Compound, Space group, Case, experiment, Method, Theoretical bandgap energy [eV]
Ni2Ge, P-62m, on the lattice of Pt2Ge, -, DFT-LDA, 0.00
HfPdCu, "I4mm, no. 107", -1.5% biaxial (110) strain at constant perpendicular cell length, -, HSE, 0.00
Lu5CSe4, "I4, no. 79", at the lattice parameters of La5CSe4, -, r²SCAN, 0.00
Sn4AtI7, "Cm, no. 8", -, -, HSE12, 2.42
Rb2SnH5F, "I4mm, no. 107", -, -, HSE, 2.96
Lu3TiO, "Pm-3m, no. 221", -, -, HSE, 0.00
C4H3BrN2, "P2_1/c, no. 14", under an applied pressure of 4 GPa, -, DD-PBE0, 5.16
Tl5AuO2Se, P4/mmm, on the lattice of Cs5AuO2Se, -, evGW0@r²SCAN, 0.21
Pb2CdSnTe4, "F222, no. 22", -, -, AM05, 0.00
SrPb2SnTe4, P4/mmm, +2.25% shear strain between [110] and [001], -, HLE17, 1.29
TaMnPt6, "P4/mmm, no. 123", -, -, HSE, 0.00
NbSnSSe3, Cm, -, -, HSE, 0.00
Zn2SbFe3O8, "R-3m, no. 166", -, -, HSE, 0.00
RaSrCaFeS6, "F-43m, no. 216", FM ordering, -, HSE, 0.00
KAlSe2, "I-42d, no. 122", -, -, HSE, 3.76
N, "P6_3/mmc, no. 194", under biaxial strain of -2% in the (0001) plane, "N2 (Pa-3): optical gap = 8.5 eV (film, 6 K, VUV absorption)", DD-r²SCANH, 14.35
Sc4RuCo2Zn, R-3m, -, -, WC, 0.00
VNi, "P4/mmm, no. 123", -, -, HISS, 0.00
Li2Ba2BiSb, "Imma, no. 74", under biaxial strain of -2% in the (001) plane, -, evGW@r²SCAN, 0.65
LaCoGe3, "I4mm, no. 107", under biaxial strain of +2% in the (001) plane, "unstrained LaCoGe3 (I4mm): band gap = 0 eV (a metal, no gap)", PBEsol+DMFT, 0.00
Zr4Mo3, "I4/mmm, no. 139", -, -, GGA-PBEsol, 0.00
NbAlMo6, P4/mmm, +4.5% biaxial strain in the (001) plane, -, WC, 0.00
BaPbHf2O6, "Pmm2, no. 25", -, -, GW (G0W0 from PBE), 4.32
W3Pt2Ni, "P4/mmm, no. 123", -, -, MS-B86bl, 0.00